We ran r²SCAN on PbFe4PoO9 in Pmc21 and found that its G-modulus is 41 GPa and its modulus of elasticity in tension is 104 GPa.
We ran r²SCAN on ScFeC (scandium iron carbide) in P42/mmc and found that its G-modulus is 70 GPa and its modulus of elasticity in tension is 179 GPa.
We ran r²SCAN on Ti7WCo16Si8 (titanium tungsten cobalt silicide) in Fm-3m and found that its G-modulus is 116 GPa and its modulus of elasticity in tension is 296 GPa.
We ran r²SCAN on Ti2VFe3Ge3 in Pnma and found that its G-modulus is 66 GPa and its modulus of elasticity in tension is 170 GPa.
We ran r²SCAN on Rb2TlGaS4 (rubidium thallium gallium sulfide) in I-42m and found that its G-modulus is 15 GPa and its modulus of elasticity in tension is 37 GPa.
We ran r²SCAN on TaAu2 intermetallic in I4/mmm and found that its G-modulus is 55 GPa and its modulus of elasticity in tension is 149 GPa.
When åkermanite-type Sr2FeSi2O7 is calculated with r2SCAN+U, the G-modulus is 34 GPa and the modulus of elasticity in tension is 92 GPa.
We ran r²SCAN on Ta2VNi6Ga3 intermetallic in I4/mmm and found that its G-modulus is 49 GPa and its modulus of elasticity in tension is 138 GPa.
When Fe2O3 (iron oxide) in C2/m is calculated with r2SCAN+U+rVV10, the G-modulus is 60 GPa and the modulus of elasticity in tension is 160 GPa. In the lab, Fe2O3 (R-3c) shows a Young's modulus of 228 GPa (298 K). In the lab, Fe2O3 (hematite, R-3c) shows a shear modulus of 92.8 GPa (isotropic mean value for mineral).
When Mn7Se8 in P-4m2 is calculated with r²SCAN, the G-modulus is 8 GPa and the modulus of elasticity in tension is 21 GPa.
We ran r²SCAN on InGa3N4 (indium gallium nitride) in Pmc21 and found that its G-modulus is 94 GPa and its modulus of elasticity in tension is 241 GPa.
When orthorhombic CaMoO3 is calculated with r2SCAN+U, the G-modulus is 83 GPa and the modulus of elasticity in tension is 216 GPa.
We ran r²SCAN on TaNbOs8 intermetallic in Amm2 and found that its G-modulus is 164 GPa and its modulus of elasticity in tension is 426 GPa.
We ran r²SCAN on PtTi4N3 (platinum titanium nitride) in P-6m2 and found that its G-modulus is 95.5 GPa and its modulus of elasticity in tension is 254 GPa.
When ReRuOsIr in Amm2 is calculated with r²SCAN, the G-modulus is 245 GPa and the modulus of elasticity in tension is 608 GPa.
We ran r²SCAN on Cr4InGaC2 (chromium indium gallium carbide) in P-6m2 and found that its G-modulus is 87 GPa and its modulus of elasticity in tension is 209 GPa.